Simulation summary

DFT (LDA) run on Pb4SnS3Te2 in I4mm, +1% uniaxial strain along [110] finished: lattice constant a = 4.322 Å, unit cell dimension c = 30.13 Å, theoretical density = 7.663 g/cm^3, ⟨dNN⟩ = 2.886 Å, shortest Pb–neighbor distance in the first coordination shell = 2.831 Å, distance from lead to the furthest atom in its first coordination sphere = 3.357 Å
DFT-PBE run on InGa3B4O12 in R32, -1.6% biaxial strain in the (0001) plane finished: lattice constant a = 9.369 Å, unit cell dimension c = 7.567 Å, theoretical density = 4.843 g/cm^3, ⟨dNN⟩ = 1.506 Å, shortest O–neighbor distance in the first coordination shell = 1.361 Å, distance from oxygen to the furthest atom in its first coordination sphere = 1.383 Å
DFT-PBE run on Be15Hf6Ni8 in Fm-3m finished: lattice constant a = 10.95 Å [measured: a = 10.99 Å (G phase, Mg6Cu16Si7 type)]
DFT-PBE run on Bi2Sb4Te9, free-standing 2D crystal finished: lattice constant a = 4.348 Å, lattice parameter b = 22.64 Å, ⟨dNN⟩ = 3.054 Å, thickness d from the bottommost to the topmost atom = 7.534 Å, shortest Bi–neighbor distance in the first coordination shell = 3.087 Å, distance from bismuth to the furthest atom in its first coordination sphere = 3.260 Å
DFT-PBE run on ordered Cd0.5Zn0.5O in Cm, -1% biaxial strain in the (001) plane finished: lattice constant a = 12.52 Å, lattice parameter b = 3.410 Å, unit cell dimension c = 8.376 Å, theoretical density = 6.024 g/cm^3, ⟨dNN⟩ = 2.066 Å, shortest Cd–neighbor distance in the first coordination shell = 2.167 Å
DFT-PBEsol run on ordered Ga0.5Al0.5P in P-4m2 finished: lattice constant a = 3.859 Å, unit cell dimension c = 5.453 Å, theoretical density = 3.245 g/cm^3, ⟨dNN⟩ = 2.362 Å
DFT-PBEsol run on HfNbCN in R3m, +4.5% biaxial strain in the (0001) plane finished: lattice constant a = 3.306 Å, unit cell dimension c = 15.06 Å, theoretical density = 10.39 g/cm^3, ⟨dNN⟩ = 2.273 Å, shortest C–neighbor distance in the first coordination shell = 2.254 Å, distance from carbon to the furthest atom in its first coordination sphere = 2.291 Å
PBE+U run on gadolinium orthogallate in Pnma finished: lattice constant a = 5.632 Å, lattice parameter b = 7.710 Å, unit cell dimension c = 5.378 Å [measured: a = 5.537 Å (295 K, diffraction, on the paper's own axes)]
rev-vdW-DF2 run on TiMoTe4 in P-6m2, -1% uniaxial strain along [1-100] finished: lattice constant a = 3.598 Å, unit cell dimension c = 13.82 Å, theoretical density = 6.966 g/cm^3, ⟨dNN⟩ = 2.750 Å, shortest Ti–neighbor distance in the first coordination shell = 2.762 Å, distance from titanium to the furthest atom in its first coordination sphere = 2.769 Å
DFT-PBEsol run on TiNb2N3 in P-3m1 finished: lattice constant a = 3.035 Å, unit cell dimension c = 7.597 Å, theoretical density = 7.556 g/cm^3, ⟨dNN⟩ = 2.149 Å
DFT-PBE run on WSiC2 in P63mc, -3% biaxial strain in the (0001) plane finished: lattice constant a = 3.015 Å, unit cell dimension c = 11.43 Å, theoretical density = 8.708 g/cm^3, ⟨dNN⟩ = 1.912 Å, shortest Si–neighbor distance in the first coordination shell = 1.837 Å, distance from silicon to the furthest atom in its first coordination sphere = 1.950 Å
DFT-PBEsol run on breithauptite (nickel antimonide) in P63/mmc, +2% biaxial strain in the (0001) plane finished: lattice constant a = 3.992 Å, unit cell dimension c = 4.989 Å, theoretical density = 8.705 g/cm^3, ⟨dNN⟩ = 2.558 Å, shortest Ni–neighbor distance in the first coordination shell = 2.495 Å, distance from nickel to the furthest atom in its first coordination sphere = 2.620 Å [measured: unstrained NiSb (P63/mmc): density = 8.75 g/cm³ (300 K); unstrained NiSb (breithauptite, niccolite type, P63/mmc): a = 3.942, c = 5.155 Å (298 K, X-ray diffraction)]
DFT-PBEsol run on In7GaAs8 in Pmm2 finished: lattice constant a = 4.269 Å, lattice parameter b = 8.554 Å, unit cell dimension c = 12.06 Å, theoretical density = 5.551 g/cm^3, ⟨dNN⟩ = 2.590 Å
DFT-PBEsol run on Rh in Fm-3m finished: lattice constant a = 3.780 Å, theoretical density = 12.66 g/cm^3, ⟨dNN⟩ = 2.673 Å [measured: a = 3.803 Å (296 K, X-ray diffraction), density = 12.4 g/cm³ (fcc, 298 K)]
DFT-PBEsol run on δ′-LiAl3 in Pm-3m, +0.75% uniaxial strain along [111] finished: lattice constant a = 4.014 Å, theoretical density = 2.256 g/cm^3, ⟨dNN⟩ = 2.830 Å, shortest Li–neighbor distance in the first coordination shell = 2.830 Å, distance from lithium to the furthest atom in its first coordination sphere = 2.847 Å, average lateral strain = -0.192 % [measured: unstrained LiAl3 (δ' (L12), Pm-3m): a = 4.01 Å]
DFT-r2SCAN run on Sn2S3Se in Imm2, -1.2% uniaxial strain along [100] finished: lattice constant a = 7.335 Å, lattice parameter b = 7.527 Å, unit cell dimension c = 10.60 Å, theoretical density = 4.683 g/cm^3, ⟨dNN⟩ = 2.597 Å, shortest Sn–neighbor distance in the first coordination shell = 2.571 Å